First-principles data

crystal	symmetry	case	theory	remark	result	measured
Li$_{2}$PdH$_{4}$(101) surface	#139	d$_{slab}$ = 14.7 Å	LDA	-	electron affinity 4.23 eV	-
chalcopyrite CuInS2	I-42d	(110) surface, 3.9 Å film	GGA-PBEsol	-	ionization potential 5.32 eV	CuInS2 (I-42d): ionisation energy 5.05 eV
zircon-type ScPO4	I41/amd	-	SevenNet-l3i5 (machine-learned potential)	-	volume 10.8 Å³ per atom	volume 10.50 Å³/atom (diffraction)
ZrSiC$_{2}$(11$\bar{2}$0) surface	#160	d$_{slab}$ = 9.9 Å	LDA	-	ionization potential 3.89 eV	-
Mn$_{2}$SSe	#166	$\mathrm{I_{Se}}$, 1 in every 7 substituted	r²SCAN	doubtful: it includes the strain energy of another functional's geometry	substitution energy 2.15 eV	-
wurtzite magnesium selenide(11$\bar{2}$0) surface	-	d$_{slab}$ = 4.2 Å	GGA-PBEsol	-	calculated band gap 3.10 eV	bulk MgSe (zinc blende, F-43m): band gap 4.05 eV (300 K)
LiAgS	#139	-	r²SCAN	-	formation energy -0.77 eV per atom	-
wurtzite GaP	P63mc	(11-20) surface, 7.7 Å film	GGA-PBEsol	-	electron affinity 3.88 eV	GaP (zincblende, F-43m): electron affinity 3.8 eV (298 K)
LiMgH$_{3}$	#161	$\mathrm{Li_{Mg}}^{0}$, calculated in a cell of 70 atoms	GGA-PBEsol	-	net spin moment of the cell 0.999 μB; largest spin moment on one atom 0.040 μB	-
SrCdF4	R-3m	(11-20) surface, 4.0 Å film	LDA	-	electron affinity 2.69 eV	-
titanium monosilicide (TiSi)	#65	(010) surface, d$_{slab}$ = 12.3 Å	LDA	-	density of states within about 0.2 eV of the Fermi level 0.661 states/eV per atom	-
CoNiSi2	Pmc21	(010) surface, 17.5 Å film	PET-OMat-S (machine-learned potential)	-	surface energy 2.89 J/m²	-
SnSi$_{4}$Ge$_{5}$	#8	$\mathrm{Vac_{Ge}}^{0}$ (site 3 of 5), 30-atom supercell, referenced to the pure elements	LAK	doubtful: it includes the strain energy of another functional's geometry	formation energy 1.47 eV	-
TiRu$_{2}$Cu(110) surface	#123	d$_{slab}$ = 8.7 Å	GGA-PBEsol	-	density of states within about 0.2 eV of the Fermi level 1.148 states/eV per atom	-
B2 WMo(110) surface	#221	d$_{slab}$ = 17.9 Å	LDA	doubtful: it includes the strain energy of another functional's geometry	surface energy 3.45 J/m²	-
Li$_{2}$FCl(11$\bar{2}$0) surface	#156	d$_{slab}$ = 7.1 Å	RPBE	-	ionization potential 7.21 eV	-
LaRu$_{2}$P$_{2}$(100) surface	#139	d$_{slab}$ = 8.1 Å	LDA	-	work function 4.37 eV	-
In$_{2}$PSb(11$\bar{2}$0) surface	#160	d$_{slab}$ = 6.6 Å	GGA-PBE	-	electron affinity 4.52 eV	-
indium monotelluride (InTe)	#140	-	optB88-vdW	-	calculated band gap 0.00 eV	band gap 0.22 eV (polycrystal, optical absorption)
In3Ga4As7	Cm	neutral As vacancy (site 1 of 7), 42-atom cell	GGA-PBE	doubtful: the moment doesn't fit the electron count, so bands are partly filled on this k-mesh	net spin moment of the cell 0.556 μB; largest spin moment on one atom 0.056 μB	-
CdZnAsI	R3m	(11-20) surface, 4.4 Å film	GGA-PBE	-	ionization potential 5.61 eV	-
rutile germanium dioxide(001) surface	-	d$_{slab}$ = 7.3 Å	PBE+D3(BJ)	-	electron affinity 6.61 eV	-
WGeSi	C2/m	-	GGA-PBEsol	-	volume 14.2 Å³ per atom	-
CsInTe$_{3}$(010) surface	#14	d$_{slab}$ = 19.9 Å	HSE06@PBE	-	ionization potential 4.69 eV	-
Ni$_{4}$SiGe$_{3}$	#6	-	GGA-PBE	-	density of states within about 0.4 eV of the Fermi level 0.329 states/eV per atom	-
Ti3CN2	I4/mmm	-	LDA	-	density of states within about 0.2 eV of the Fermi level 0.357 states/eV per atom	-
K$_{2}$TaNbO$_{6}$	#123	$\mathrm{K_{i}}^{0}$, 30-atom supercell, referenced to the pure elements	GGA-PBE	-	formation energy 5.23 eV	-
θ-TaN	P-6m2	(11-20) surface, 8.8 Å film	GGA-PBE	-	density of states within about 0.2 eV of the Fermi level 0.506 states/eV per atom	-
HfTi$_{2}$N$_{3}$	#71	$\mathrm{P_{N}}$ (site 2 of 2), doped with 6.67% phosphorus	GGA-PBE	-	lattice constant a 3.112 Å; lattice constant b 4.436 Å; lattice constant c 9.385 Å; mean distance from the doped site to its 6 nearest neighbours 2.373 Å; change in volume per atom 3.994 %	-
Mo$_{5}$Ge$_{3}$	#140	$\mathrm{As_{Ge}}$ (next to 2 Ge and 8 Mo), doped with 16.7% arsenic	GGA-PBE	-	lattice constant a 9.872 Å; lattice constant c 5.010 Å; mean distance from the doped site to its 10 nearest neighbours 2.654 Å; change in volume per atom 0.075 %	-
Na$_{2}$Mg$_{2}$SbAs	#51	$\mathrm{Ge_{Sb}}$, 1 in every 4 substituted	r²SCAN	doubtful: it includes the strain energy of another functional's geometry	substitution energy 1.77 eV	-
Zn$_{4}$SnSiO$_{8}$	#216	-	r²SCAN+D3(BJ)-ATM	-	mean electronic relative permittivity 4.077; long-wavelength refractive index (mean over directions) 2.019; birefringence (extraordinary less ordinary index) 0.000	-